Simulation summary

- calcite-type GaBO$_3$: PBE0@PBE theoretical E$_g$^dir 6.333 eV
- CsRbCl8 [Pc]: DFT-LDA theoretical E$_g$^dir 2.383 eV
- monoclinic Mg$_3$Zn$_5$S$_4$Se$_4$ [Pm], -1.5% axial strain in the [010] direction: HSE06@PBE theoretical E$_g$^dir 2.879 eV
- Ge3Si3N8 [P-6]: DFT (PBEsol) theoretical E$_g$^dir 2.963 eV
- ferroelectric LiNbO$_3$: PBE0@PBE theoretical E$_g$^dir 6.178 eV; vs experimental value: smallest direct gap 4.0 eV (single crystal, 298 K, direct transition)
- monoclinic Sc$_4$InGaN$_6$ [Pm]: HSE06 hybrid DFT theoretical E$_g$^dir 2.217 eV
- layered Li$_2$MnO$_3$, -0.8% axial strain in the [010] direction: PBE+U theoretical E$_g$^dir 2.892 eV; vs experimental value: unstrained Li2MnO3 (C2/m): optical gap 2.03 eV (roughly, at an unstated temperature, from the optical absorption edge)
- La2PbSnO6 [R-3], +2.4% uniaxial strain along [11-20], other dimensions held: DFT (PBE) theoretical E$_g$^dir 2.923 eV
- cubic Cs$_2$SeBr$_6$ [Fm-3m]: DFT (PBE) theoretical E$_g$^dir 2.105 eV
- rhombohedral ordered In$_{0.75}$Al$_{0.25}$N [R-3m]: B3LYP+D3(BJ)-ATM theoretical E$_g$^dir 2.317 eV
- tetragonal K$_2$PdCl$_4$ [P4/mmm], (100) in-plane biaxial strain of +2.4%: DFT (PBEsol) theoretical E$_g$^dir 1.573 eV; vs experimental value: unstrained K2PdCl4 (P4/mmm): optical gap 1.83 eV (single crystal, 8 K, optical absorption)
- orthorhombic TiSO$_5$ [Pnma], P = 4.5 GPa: PBEsol0 theoretical E$_g$^dir 4.481 eV
- CuPt-ordered Ga$_{0.5}$Al$_{0.5}$As [R3m], +1.2% axial strain in the [0001] direction: GW (G0W0 from PBE) theoretical E$_g$^dir 1.653 eV
- monoclinic K$_2$SnCl$_6$ [P2$_1$/c], (010) in-plane biaxial strain of +2.4%, no out-of-plane cell relaxation: TASK theoretical E$_g$^dir 4.191 eV
- HfC [R3m]: optB86b-vdW theoretical E$_g$^dir 0.739 eV
- Cs2ZrI6 [Fm-3m], +1.6% biaxial strain in the (001) plane, other dimensions held: PBE0@PBE theoretical E$_g$^dir 3.734 eV
- HfSn$_2$Se$_6$, 2D sheet: optB88-vdW theoretical E$_g$^dir 0.483 eV
- rhombohedral BaSrF$_2$Cl$_2$ [R-3m]: revPBE theoretical E$_g$^dir 4.023 eV
- orthorhombic Lu$_3$GeN$_3$O$_2$ [Fmm2]: HSE06@PBE theoretical E$_g$^dir 3.952 eV
- hexagonal AlBNP [P-6m2]: r²SCAN+D3(BJ) theoretical E$_g$^dir 0.724 eV
- Al5PAs2Sb2 [Cm], -2.4% uniaxial strain along [001]: DFT (PBE) theoretical E$_g$^dir 1.157 eV
- HfSe$_2$, 2D sheet: DFT (PBEsol) theoretical E$_g$^dir 1.414 eV
- ZrSiC2 [P63mc]: HSE06 hybrid DFT theoretical E$_g$^dir 1.282 eV
- orthorhombic ZnGa$_2$Se$_4$ [Ama2], (001) in-plane biaxial strain of +0.5%: DFT (PBEsol) theoretical E$_g$^dir 0.768 eV; vs experimental value: unstrained ZnGa2Se4 (defective stannite, I-42m): band gap 2.44 eV (single crystal, 0 K, temperature-dependent optical absorption)
- tetragonal HfSn$_3$O$_8$ [P-42m]: DFT-LDA theoretical E$_g$^dir 1.803 eV
- tetragonal KBiAlTaO$_6$ [P4mm]: HSE06@PBE theoretical E$_g$^dir 4.645 eV
- orthorhombic Cs$_2$LiVS$_4$ [Fddd]: DFT (PBE) theoretical E$_g$^dir 1.621 eV
- rhombohedral Li$_4$PCl [R-3m], (0001) in-plane biaxial strain of -1.5%: HSE06@PBE theoretical E$_g$^dir 1.451 eV
- trigonal Ga$_2$AlAs$_3$ [P3m1]: B3LYP theoretical E$_g$^dir 1.895 eV
- monoclinic GaAl$_2$BAs$_4$ [Pm]: vdW-DF2 theoretical E$_g$^dir 0.609 eV
- cubic ZnO [F-43m]: DFT (PBE) theoretical E$_g$^dir 0.716 eV; vs experimental value: band gap 3.27 eV (zinc blende)
- rhombohedral MgScAlO$_4$ [R3m]: RPBE theoretical E$_g$^dir 4.441 eV